Calculated properties

## O$_{7}$Sc$_{2}$SiTi (Cm, #8)
DFT (PBEsol) results
mean atomic volume: 12.2 Å³ per atom

## Cd$_{4}$S$_{2}$Se$_{3}$Zn (Cm, #8)
DFT (PBEsol) results
mean atomic volume: 25.4 Å³ per atom

## TaTe4 (P4/mcc)
PET-OMat-S (machine-learned potential) results
mean atomic volume: 30.0 Å³ per atom
measured: TaTe4 (P4cc): volume = 28.89 Å³/atom (diffraction)

## alpha-PbO2-type stannic oxide (Pbcn, #60)
r2SCAN meta-GGA results
mean atomic volume: 11.9 Å³ per atom
measured: SnO2 (P42/mnm): volume = 11.92 Å³/atom (diffraction)

## K6ZnSe4 (P63mc)
PET-OMat-S (machine-learned potential) results
mean atomic volume: 33.4 Å³ per atom

## paraelectric LiNbO3 (R-3c)
DFT (PBE) results
mean atomic volume: 10.8 Å³ per atom
measured: volume = 10.29 Å³/atom (diffraction)

## B2 nickel monoaluminide
DFT (PBEsol) results
mean atomic volume: 11.7 Å³ per atom
measured: volume = 11.96 Å³/atom (diffraction)

## K4TaNb3S12 (R3m)
DFT (PBEsol) results
mean atomic volume: 22.8 Å³ per atom